Calculated properties

EAM (force field) run on TiPd7 (P-6m2) (remark: without LO-TO splitting) finished: highest-frequency Γ mode without LO–TO splitting = 263 cm^-1
SevenNet-l3i5 (machine-learned potential) run on Hg2STe (Pmc21) finished: atomic volume = 31.6 A^3/atom
BLYP run on YNi3Al2 (Cmmm) finished: density of electronic states g(E) within roughly 0.2 eV on either side of the Fermi level = 0.755 states/eV per atom
DFT (PBEsol) run on CdAl2O4 (P21/m), +2% biaxial strain in the (001) plane finished: harmonic mean of the directional hole effective masses = 1.986 m₀, E_strain = 4.252 meV atom⁻¹, mean biaxial stress (tension positive) = 4.405 GPa
PET-OMat-S (machine-learned potential) run on VSn4 (I-42m) finished: atomic volume = 24.9 A^3/atom
PET-OMAD-S (machine-learned potential) run on Sc2NbB6 (P6/mmm) finished: formation enthalpy = -0.95 eV/atom
r2SCAN meta-GGA run on YRhC (P42/mmc), in the unit cell of YCoC finished: mean nearest-neighbour distance = 2.047 Å, average nearest-neighbor distance at the 2-coordinate Rh site = 1.817 Å
HSE06 hybrid DFT run on Mg2Ge5ZnO8 (P4mm), external pressure of 1.5 GPa finished: threshold energy for strong absorption (10 per micrometer) = 3.798 eV, R(589 nm) = 17.20 %, refractive index at a wavelength of 589 nm = 2.417, k at 589 nm = 0.000, refractive index at a wavelength of 193 nm = 2.132, k at 193 nm = 1.517
HSE06 hybrid DFT run on LiZrPdGa (P-43m) finished: density of electronic states g(E) within roughly 0.4 eV on either side of the Fermi level = 0.185 states/eV per atom
r²SCANh run on Na2MnSiSe4 (P-4) finished: calculated bandgap energy = 3.07 eV
DFT-LDA run on RbCaH3 (Pm-3m), under biaxial strain of +2.4% in the (001) plane, other dimensions fixed finished: calculated bandgap energy = 2.94 eV
HSE06 hybrid DFT run on Pd6MnNiS8 (P2/m), [100] axis strained uniaxially by +0.5% finished: highest spin magnetic moment among all atomic sites = 4.322 μ_B
r2SCAN meta-GGA run on Pb7Se3Te4 (R-3m), ordered R-3m structure with 43% unlike-atom pairs finished: formation enthalpy = -0.58 eV/atom
HSEsol run on TiVIr6 (P-6m2) finished: atomic volume = 13.6 A^3/atom
DFT (PBEsol) run on VCo2Al (P4/mmm) finished: net magnetization = 0.49 μB/atom [measured: VCo2Al (Fm-3m): saturation moment per atom 0.4875 μB]
HSE06 hybrid DFT run on MnAlB (C2/m), +3.6% biaxial strain in the (001) plane finished: calculated bandgap energy = 0.65 eV
DFT (PBEsol) run on Ti3NbCN3 (Amm2) (remark: without LO-TO splitting) finished: highest-frequency Γ mode without LO–TO splitting = 697 cm^-1
r2SCAN meta-GGA run on YAgSn (P63mc), (0001)-plane biaxial strain: +2.4% finished: lattice parameter along the a axis = 4.819 Å, length of lattice vector c = 7.338 Å, density = 7.100 g/cm^3, mean nearest-neighbour distance = 2.943 Å, shortest Y nearest-neighbour distance = 3.090 Å, d_max from Y to its first coordination shell = 3.669 Å [measured: unstrained YAgSn (P63mc): a = 4.683, c = 7.372 Å (polycrystal, X-ray diffraction)]
HSE06 hybrid DFT run on IrCo3 (Imm2), (001)-plane biaxial strain: +1.6% finished: calculated bandgap energy = 0.00 eV
rVV10 run on C6H12N2S4Sn (C2/c) (remark: doubtful) finished: harmonic mean of the directional hole effective masses = 4.687 m₀
HSE06 hybrid DFT run on Ag2CdSiS2Se2 (C2) finished: calculated bandgap energy = 1.74 eV
HSE06 hybrid DFT run on Ca3TeO6 (R-3) finished: effective mass of electrons = 0.48 m₀
vdW-DF2 run on Cd4SSeTe2 (C2/m) finished: formation enthalpy = -0.44 eV/atom
r2SCAN meta-GGA run on Y3PdIn5 (P-62m), [1-100] axis strained uniaxially by +0.75% finished: atomic volume = 24.1 A^3/atom